Simulation summary

With r²SCAN, we obtain for MnRh2Pd6 (No. 12) (remark: not the ground state; doubtful) a cell volume per atom of 15 Å3/atom.
With r²SCAN, we obtain for Pb2Cd2SnSe5 (R-3m) (R-3m order with 25% unlike pairs) a cell volume per atom of 26 Å3/atom.
With PET-OMAD-S (machine-learned potential), we obtain for Hf4NbN4 (No. 87) (at 10 GPa) a cell volume per atom of 12 Å3/atom.
With MACE-MPA-0 (machine-learned potential), we obtain for PuCo2Si2 (Fmmm) (+0.75% uniaxial strain along [100]) a cell volume per atom of 15 Å3/atom.
Calculations on NbIr (P4/mmm) (-1% uniaxial strain along [001]) with SCAN yield a cell volume per atom of 15 Å3/atom. When unstrained NbIr (P4/mmm) is measured, the volume is 15.68 Å³/atom (diffraction).
Calculations on SiCl4 (No. 217) (at 1 GPa) with LDA yield a cell volume per atom of 27 Å3/atom.
Calculations on GaBN2 (No. 39) (at 1 GPa) with rev-vdW-DF2 yield a cell volume per atom of 11 Å3/atom.
With GFN1-xTB (tight binding), we obtain for InAl4As4Sb (No. 119) (at 2 GPa) a cell volume per atom of 23 Å3/atom.
Calculations on Cu2HfTe3 (P21/m) with HSE06+D3(BJ) yield a cell volume per atom of 24 Å3/atom. In the lab, Cu2HfTe3 (C2/m) shows a volume of 24.42 Å³/atom (diffraction).
With MACE-MPA-0 (machine-learned potential), we obtain for Ti3Nb3CN5 (P3m1) a cell volume per atom of 10 Å3/atom.
Calculations on Mo2ZnO4 (No. 227) (+1.5% uniaxial strain along [110]) with PET-MAD-S 1.6 (machine-learned potential) yield a cell volume per atom of 11 Å3/atom.
Calculations on RuCoNi2Si8 (No. 166) with GFN1-xTB (tight binding) yield a cell volume per atom of 15 Å3/atom.
With PBEsol, we obtain for ordered MnAl0.5Ga0.5 (No. 123) a cell volume per atom of 12 Å3/atom.
With r²SCAN, we obtain for HfCrN (No. 129) (-1% uniaxial strain along [001]) a cell volume per atom of 12 Å3/atom.
With HSE06, we obtain for HfTa2SiC4 (P3m1) a cell volume per atom of 13 Å3/atom.
Calculations on W5Co (Cmmm) with PBEsol yield a cell volume per atom of 15 Å3/atom.